La2Ag4InSn3 (P-4m2) | DFT (r2SCAN) | modulus of rigidity (G) 27.5 GPa | Young modulus 73.3 GPa | Poisson's ratio σ 0.33 | calculated density 8.01 g cm⁻³ | bulk modulus 72.7 GPa | universal anisotropic index 0.32
cubic Pd3PrS4 (Pm-3n) | DFT (r2SCAN) | modulus of rigidity (G) 34.9 GPa | Young modulus 94.7 GPa | Poisson's ratio σ 0.36 | calculated density 6.34 g cm⁻³ | bulk modulus 111 GPa | universal anisotropic index 0.00
OsNaO$_{3}$ (Pnma, no. 62) | DFT (r2SCAN) | modulus of rigidity (G) 99.1 GPa | Young modulus 248 GPa | Poisson's ratio σ 0.25 | calculated density 8.03 g cm⁻³ | bulk modulus 167 GPa | universal anisotropic index 0.74; vs lab value: bulk modulus 152 GPa (orthorhombic perovskite, synchrotron XRD compression to 41 GPa)
In$_{2}$SrP$_{2}$ (P6$_{3}$/mmc, no. 194) | r²SCAN+rVV10 | modulus of rigidity (G) 38.3 GPa | Young modulus 94.4 GPa | Poisson's ratio σ 0.23 | calculated density 4.83 g cm⁻³ | bulk modulus 59.1 GPa | universal anisotropic index 0.03
MoTaBa$_{2}$N$_{5}$ (Cmc2$_{1}$, no. 36) | DFT (r2SCAN) | modulus of rigidity (G) 36.2 GPa | Young modulus 95.8 GPa | Poisson's ratio σ 0.32 | calculated density 6.86 g cm⁻³ | bulk modulus 89.0 GPa | universal anisotropic index 2.2
IrPtBa$_{2}$N$_{2}$ (Pmmm, no. 47) | DFT (r2SCAN) | modulus of rigidity (G) 46.9 GPa | Young modulus 123 GPa | Poisson's ratio σ 0.31 | calculated density 9.17 g cm⁻³ | bulk modulus 100 GPa | universal anisotropic index 2.3
GaZr$_{4}$C$_{2}$P (P$\bar{6}$m2, no. 187) | DFT (r2SCAN) | modulus of rigidity (G) 104 GPa | Young modulus 253 GPa | Poisson's ratio σ 0.22 | calculated density 6.19 g cm⁻³ | bulk modulus 152 GPa | universal anisotropic index 0.02
ZrBr3 (P63/mcm) | r²SCAN+rVV10 | modulus of rigidity (G) 11.2 GPa | Young modulus 27.3 GPa | Poisson's ratio σ 0.22 | calculated density 4.49 g cm⁻³ | bulk modulus 14.0 GPa | universal anisotropic index 2.1; vs lab value: density 4.52 g/cm³ (hexagonal)
Ba$_{3}$TeO$_{6}$ (P2$_{1}$/c, no. 14) | DFT (r2SCAN) | modulus of rigidity (G) 31.2 GPa | Young modulus 84.8 GPa | Poisson's ratio σ 0.36 | calculated density 6.17 g cm⁻³ | bulk modulus 99.2 GPa | universal anisotropic index 2.1
BiAsTe$_{3}$ (P2$_{1}$/m, no. 11) | r²SCAN+rVV10 | modulus of rigidity (G) 14.1 GPa | Young modulus 36.6 GPa | Poisson's ratio σ 0.29 | calculated density 6.74 g cm⁻³ | bulk modulus 28.9 GPa | universal anisotropic index 0.79
Ga$_{4}$Co (R$\bar{3}$m, no. 166) | DFT (r2SCAN) | modulus of rigidity (G) 44.6 GPa | Young modulus 112 GPa | Poisson's ratio σ 0.26 | calculated density 6.78 g cm⁻³ | bulk modulus 77.9 GPa | universal anisotropic index 1.2
Ti12PtAl3 (P4/mmm) | DFT (r2SCAN) | modulus of rigidity (G) 48.5 GPa | Young modulus 128 GPa | Poisson's ratio σ 0.32 | calculated density 5.37 g cm⁻³ | bulk modulus 116 GPa | universal anisotropic index 0.77
Y2IrSi (P21/m) | DFT (r2SCAN) | modulus of rigidity (G) 30.0 GPa | Young modulus 81.5 GPa | Poisson's ratio σ 0.36 | calculated density 7.47 g cm⁻³ | bulk modulus 96.1 GPa | universal anisotropic index 0.67
Zn$_{2}$MgTeO$_{6}$ (C2/c, no. 15) | DFT (r2SCAN) | modulus of rigidity (G) 58.2 GPa | Young modulus 154 GPa | Poisson's ratio σ 0.32 | calculated density 5.52 g cm⁻³ | bulk modulus 147 GPa | universal anisotropic index 0.87
Sc$_{2}$BaS$_{4}$ (Cmcm, no. 63) | DFT (r2SCAN) | modulus of rigidity (G) 39.2 GPa | Young modulus 99.4 GPa | Poisson's ratio σ 0.27 | calculated density 3.69 g cm⁻³ | bulk modulus 71.2 GPa | universal anisotropic index 0.24
NaGdCl4 (P-1) | r²SCAN+rVV10 | modulus of rigidity (G) 13.5 GPa | Young modulus 34.3 GPa | Poisson's ratio σ 0.27 | calculated density 3.59 g cm⁻³ | bulk modulus 24.0 GPa | universal anisotropic index 0.76
Ti2TaNb2B6 (Cmmm) | DFT (r2SCAN) | modulus of rigidity (G) 222 GPa | Young modulus 520 GPa | Poisson's ratio σ 0.17 | calculated density 7.64 g cm⁻³ | bulk modulus 264 GPa | universal anisotropic index 0.09
Y2AuGa2 (C2/m) | DFT (r2SCAN) | modulus of rigidity (G) 51.1 GPa | Young modulus 128 GPa | Poisson's ratio σ 0.25 | calculated density 7.79 g cm⁻³ | bulk modulus 85.9 GPa | universal anisotropic index 0.15
FeBr3 (R-3) | r²SCAN+U+rVV10 | modulus of rigidity (G) 11.1 GPa | Young modulus 27.7 GPa | Poisson's ratio σ 0.25 | calculated density 4.47 g cm⁻³ | bulk modulus 17.2 GPa | universal anisotropic index 2.0; vs lab value: density 4.5 g/cm³ (hexagonal)
AuCuSc (I4mm, no. 107) | DFT (r2SCAN) | modulus of rigidity (G) 48.5 GPa | Young modulus 129 GPa | Poisson's ratio σ 0.33 | calculated density 10.2 g cm⁻³ | bulk modulus 122 GPa | universal anisotropic index 1.3
In$_{3}$Rh$_{4}$Y (P4/mmm, no. 123) | DFT (r2SCAN) | modulus of rigidity (G) 60.0 GPa | Young modulus 159 GPa | Poisson's ratio σ 0.33 | calculated density 10.2 g cm⁻³ | bulk modulus 154 GPa | universal anisotropic index 0.67
RhHfSc (P4/nmm, no. 129) | DFT (r2SCAN) | modulus of rigidity (G) 48.6 GPa | Young modulus 128 GPa | Poisson's ratio σ 0.32 | calculated density 9.56 g cm⁻³ | bulk modulus 117 GPa | universal anisotropic index 0.25
InYLa$_{2}$N (P4/mmm, no. 123) | r²SCAN+rVV10 | modulus of rigidity (G) 51.0 GPa | Young modulus 125 GPa | Poisson's ratio σ 0.23 | calculated density 6.50 g cm⁻³ | bulk modulus 77.5 GPa | universal anisotropic index 0.22
ZnRh$_{2}$B (Cmcm, no. 63) | DFT (r2SCAN) | modulus of rigidity (G) 91.3 GPa | Young modulus 241 GPa | Poisson's ratio σ 0.32 | calculated density 9.90 g cm⁻³ | bulk modulus 223 GPa | universal anisotropic index 0.40